the RPA on the bulk modulus (on r2SCAN's orbitals) gives Re<sub>3</sub>N (P-6m2) a bulk modulus by the RPA of 393 GPa. Experimentally, Re3N (P-6m2) has a bulk modulus of 395 GPa (hexagonal, powder, experimental bulk modulus from cited work).